Crystal	Symmetry	System	Functional	Result	measured
Hf3WSi2	C2	-	DFT-PBE	near-Fermi-level density of states (DOS, window half-width ≈ 0.4 eV) 0.558 states/eV per atom	-
ferric titanate	#36	ε = +3% along [100], all other strain components zero	DFT-PBE	nearest-neighbor distance averaged over all atoms 1.953 Å; shortest Ti–X distance (X in the first shell) 1.900 Å; largest Ti–ligand distance in the first coordination shell 2.085 Å	-
Fe7Co4Ni3	Pm	+0.75% shear strain between [001] and [010]	EAM (force field)	strain energy 0.194 meV atom⁻¹; shear stress component 0.718 GPa	-
cadmium orthosilicate	#139	same cell size and shape as Ca2SiO4	DFT-PBE	static relative permittivity 33.7	-
hcp Ag	P63/mmc	started as hcp	SCC-DFTB (tight binding)	near-Fermi-level density of states (DOS, window half-width ≈ 0.2 eV) 0.342 states/eV per atom; Fermi-surface average of v_F 11.48 10⁵ m/s; structural energy difference ΔE relative to the fcc phase 2.10 meV atom⁻¹	-
Ga4PN3	#215	-	SevenNet-0 (machine-learned potential)	V/N 14.1 Å^3/atom	-
Mg2Cu	#70	-1% uniaxial deformation along [010]	DFT-PBEsol	V/N 17.5 Å^3/atom	unstrained Mg2Cu (Fddd): volume = 18.22 Å³/atom (diffraction)
LiAgTa2O6	#146	-	PBE+U	electron band mass 0.88 m_0	-